Measurements on bulk Ga2O3 (α, corundum, R-3c) find a band gap of 5.1 eV. According to HSE06@PBE, a (0001) slab of alpha-gallium oxide (d_slab = 4.5 Å) has a theoretical bandgap energy of 4.11 eV.

According to GGA-PBEsol, Na4MoWO8 (sodium molybdenum tungsten oxide) [F-43m] has an isotropic aggregate V_P of 4.660 km s⁻¹, a polycrystalline shear wave velocity of 2.618 km s⁻¹ and a Debye temperature (elastic) of 364.7 K.

At the GGA-PBE level, a substitutional Zr impurity at the Hf site in Pb2HfTiO6 (lead hafnium titanium oxide) [Pmm2] (1 out of 4) shows an a of 4.051 Å, a lattice parameter b of 8.008 Å, a unit cell dimension c of 4.320 Å, a mean distance between the dopant and its 6 nearest neighbours of 2.122 Å and a relative change in volume per atom of 0.651 %.

At the GGA-PBE level, Si substituting for As (site 3 of 3) in Ga6PNAs3Sb [P1] (1 in 12) shows an a of 3.919 Å, a lattice parameter b of 7.949 Å, a unit cell dimension c of 8.818 Å, a mean distance between the dopant and its 4 nearest neighbours of 2.378 Å and a relative change in volume per atom of -0.333 %.

According to r²SCAN, a substitutional Pb impurity at the Sn site (site 2 of 5) in NaSn2 intermetallic [C2/m] (1 out of 16) (remark: doubtful) has a density of states N(E) averaged over approximately E_F ± 0.4 eV of 0.135 states/eV per atom.

According to PW91, TlIn [Imma] has a density of states N(E) averaged over approximately E_F ± 0.2 eV of 0.558 states/eV per atom.

According to GGA-PBE, a neutral Sn-on-Cu antisite in AuCuSnBi [P3m1] (36-atom cell) has a density of states N(E) averaged over approximately E_F ± 0.4 eV of 0.392 states/eV per atom.

According to GGA-PBEsol, MnNiTe2 (manganese nickel telluride) [P-3m1] has a density of states N(E) averaged over approximately E_F ± 0.2 eV of 0.608 states/eV per atom, an average Fermi velocity of 4.162 10⁵ m/s, a near-E_F spin polarization of 3.71 % and a highest spin moment of any atom of 3.204 μ_B.

At the r²SCAN+D3(BJ) level, a 2D sheet of cadmium chloride [P-4m2] (1-layer) (remark: doubtful) shows a harmonic mean of the directional hole effective masses of 1.694 m_0.

Experiment gives undoped AlN (wurtzite, P63mc) a band gap of 6.2 eV (298 K). At the WC level, O substituting for N in layered hexagonal AlN [P63/mmc] (1 in 24) shows a theoretical widest gap in the density of states around E_F of 3.417 eV and a theoretical ε(lowest unoccupied) − ε(highest occupied) of 0.000 eV.

At the GGA-PBEsol level, a neutral Zr-on-Ti antisite in ZrTiNbN3 [Imm2] (30-atom cell, from the pure elements) shows an energy of formation of -0.02 eV.

According to PET-MAD-S 1.6 (machine-learned potential), GaAlS3 (gallium aluminum sulfide) [Cm] has an E_f of -1.00 eV/atom.

According to GGA-PBEsol, Ga4As3P [P-43m] has a cell volume per atom of 22.0 Å^3/atom.

According to rSCAN, dyscrasite (Ag3Sb) [Pmm2] has a density of states N(E) averaged over approximately E_F ± 0.4 eV of 0.293 states/eV per atom.

At the rev-vdW-DF2 level, Bi3SbS2TeSe3 [Cm] shows an E_f of -0.37 eV/atom.

At the PBE+D3(BJ) level, a substitutional Se impurity at the S site (next to 3 Mo) in SnMoS4 (tin molybdenum sulfide) [P-6m2] (1 out of 16) shows an a of 3.374 Å, a unit cell dimension c of 11.91 Å, a mean distance between the dopant and its 3 nearest neighbours of 2.573 Å and a relative change in volume per atom of 0.828 %.

At the vdW-DF-C09 level, Cu substituting for Zn in Mg2ZnO3 [P-3m1] (1 in 6) shows a net spin magnetisation per cell of 1 μ_B and a highest spin moment of any atom of 0.561 μ_B.

At the revPBE level, GeSi2N4 [Pm] shows a theoretical bandgap energy of 3.44 eV.

According to rVV10, MgPbO2 [P4mm] has an effective mass of electrons of 0.36 m_0.

Experimentally, Bi2Te3 (R-3m) has a band gap of 0.13 eV (tetradymite-type, 300 K). At the DFT-LDA level, rhombohedral bismuth telluride [R-3m] shows a theoretical bandgap energy of 0.32 eV.

According to GGA-PBE, a substitutional As impurity at the C site in CSi3 [R3m] (1 out of 7) (remark: doubtful) has a density of states N(E) averaged over approximately E_F ± 0.4 eV of 0.201 states/eV per atom.

At the r²SCAN level, a (110) slab of Li2PtSb (lithium platinum antimonide) [F-43m] (d_slab = 4.5 Å) shows a specific surface energy of 0.62 J/m2.

At the GGA-PBE level, TaW3Si8 (tantalum tungsten silicide) [Fmmm] shows a density of states N(E) averaged over approximately E_F ± 0.4 eV of 0.231 states/eV per atom.

According to GGA-PBEsol, In2AlGaS6 [P1] has a cell volume per atom of 23.8 Å^3/atom.

At the GGA-PBEsol level, C3Si2 [R3m] shows a theoretical ε(lowest unoccupied) − ε(highest occupied) of 0.199 eV and a theoretical widest gap in the density of states around E_F of 0.223 eV.

At the PBE+D4 level, a neutral Cd antisite on the Te site in cadmium telluride (supercell of 32 atoms) (remark: doubtful: the moment doesn't fit the electron count, so bands are partly filled on this k-mesh) shows a net spin magnetisation per cell of 1.875 μ_B and a highest spin moment of any atom of 0.127 μ_B.

According to GGA-PBEsol, TiGeCSi [P3m1] has a lowest ω_opt(Γ) (< 0 if imaginary) of 152.5 cm-1.

At the r²SCAN level, a (11-20) slab of NiAuSn2 intermetallic [P-3m1] (d_slab = 6.3 Å) shows a work function φ of 4.37 eV.

In experiments on bulk Ag2S (monoclinic phase I (distorted anti-PbCl2 type), P21/c), the band gap is 0.9 eV (synchrotron IR transmission). According to HSE06@PBE, a (010) slab of silver sulfide [Cmcm] (d_slab = 3.5 Å) has a theoretical smallest valence-to-conduction band gap at the same k-point of 3.402 eV.

According to DFT-LDA, a 2D sheet of HfZrSe4 (hafnium zirconium selenide) [C2/m] (1-layer) has a theoretical smallest valence-to-conduction band gap at the same k-point of 0.345 eV.

At the r²SCAN level, HfZr2TiO8 (hafnium zirconium titanium oxide) [Cm] shows an a of 11.09 Å, a lattice parameter b of 3.960 Å and a unit cell dimension c of 7.891 Å.

At the DFT-LDA level, a 2D sheet of InSbSe3 shows a work function φ of 5.30 eV.